Computed values

monoclinic CaMnSSe (Cm), under uniaxial strain of +0.8% in the [100] direction by AM05 → maximum site-projected spin moment 4.246 Bohr magnetons
orthorhombic PdNi2C2 (Cmcm) by PBE → maximum site-projected spin moment 0.000 Bohr magnetons
tetragonal BaFe8Cd3 (I4_1/amd) by PBE → maximum site-projected spin moment 2.600 Bohr magnetons
BaAgCoF6 (Cc) by r2SCAN → maximum site-projected spin moment 3.210 Bohr magnetons
CrTiN2 (P63/mmc) by PBEsol → maximum site-projected spin moment 1.652 Bohr magnetons
tetragonal HfWTi2O8 (P-4m2), under biaxial strain of +1% in the (110) plane by PBEsol → maximum site-projected spin moment 0.492 Bohr magnetons
La2FeAlO6 (R-3) by PBE (remark: not the ground state) → maximum site-projected spin moment 3.785 Bohr magnetons
monoclinic Ba2H6CoO6 (P2_1/c), under biaxial strain of +2.4% in the (010) plane by PBE → maximum site-projected spin moment 2.447 Bohr magnetons, total energy per atom referenced to zero strain 2.356 meV/atom, average in-plane stress (tensile positive) 1.355 GPa
triclinic sodium manganese dioxide (P-1), under biaxial strain of -2.4% in the (001) plane by LDA → maximum site-projected spin moment 3.691 Bohr magnetons; vs observed: unstrained NaMnO2 (P-1): ordered moment = 2.92 μB (for Mn, neutron powder diffraction)
rhombohedral AgFeC2O6 (R-3) by LDA+U (remark: not the ground state) → maximum site-projected spin moment 4.228 Bohr magnetons
CaEuTi2O6 (I-42m) by HSE06 → maximum site-projected spin moment 6.650 Bohr magnetons
orthorhombic Tl2Fe2Ge2O7 (Ama2) by r2SCAN → maximum site-projected spin moment 3.580 Bohr magnetons